crystal & space group & theory & result & observed \\
\hline
RuPSe & P21/c & r²SCAN & lattice constant a 5.936 Å; lattice constant b 5.949 Å; lattice constant c 6.016 Å; crystal density 7.116 g cm⁻³; average nearest-neighbor distance ⟨d_NN⟩ 2.393 Å; conventional-cell β 112.0 deg & density 7.14 g/cm³ (arsenopyrite type, 298 K, X-ray density) \\
BaAgP & P63/mmc, #194 & r²SCAN & lattice constant a 4.497 Å; lattice constant c 8.948 Å; crystal density 5.851 g cm⁻³; average nearest-neighbor distance ⟨d_NN⟩ 2.873 Å & a = 4.496 Å (X-ray diffraction) \\
n = 2 Ruddlesden–Popper Sr3Ti2O7 & - & r²SCAN & lattice constant a 3.902 Å; lattice constant c 20.34 Å; crystal density 5.045 g cm⁻³; average nearest-neighbor distance ⟨d_NN⟩ 2.111 Å; min. Ti–1NN distance 1.951 Å; distance from Ti to its farthest first-shell neighbor 1.985 Å & a = 3.9, c = 20.4 Å (Ruddlesden-Popper) \\
CoPS & P213, #198 & r²SCAN & lattice constant a 5.405 Å; crystal density 5.131 g cm⁻³; average nearest-neighbor distance ⟨d_NN⟩ 2.183 Å; mean separation ⟨d⟩ between sulfur and its 4 closest neighbors 2.241 Å & CoPS (pyrite-type derivative): density 5.08 g/cm³ (298 K, tetragonal, X-ray density) \\